First-principles data

Q: What does DFT-PBEsol give for the (101̄0) face of Sc₄Rh₂AuCu [No. 166] (4.0 Å thin film)?
A: The density of states within about 0.2 eV of the Fermi level is 0.798 states/eV per atom.

Q: What does DFT-PBEsol give for TaW2MoGe8 [Pm]?
A: The lattice constant a is 4.747 Å, the lattice constant b is 4.691 Å and the lattice constant c is 8.161 Å.

Task: estimate the BLYP result for a (001) surface slab of LaIrGe₂ (~9 Å thick).
Answer: work function 3.41 eV

Task: estimate the HSE06+D3(BJ) result for skippenite (Bi₂Se₂Te) [No. 166].
Answer: calculated widest gap near the Fermi level 1.060 eV and calculated gap between filled and empty levels 1.060 eV
When Bi2Se2Te (alloy, R-3m) is measured, the band gap is 0.25 eV (ARPES at 10-80 K).